First-principles data

PBEsol run on Ge4SnSe5 (I4/mmm) finished: volume = 22.6 Å³ per atom
rev-vdW-DF2 run on Ge2BiGaTe5 (P3m1) finished: volume = 28.9 Å³ per atom
PET-MAD-S 1.6 (machine-learned potential) run on antifluorite Li2Te (Fm-3m) finished: volume = 22.8 Å³ per atom [measured: volume 22.93 Å³/atom (diffraction)]
PET-OMAD-S (machine-learned potential) run on HfVNb2N4 (P2/m), +0.8% biaxial strain in the (100) plane finished: volume = 10.3 Å³ per atom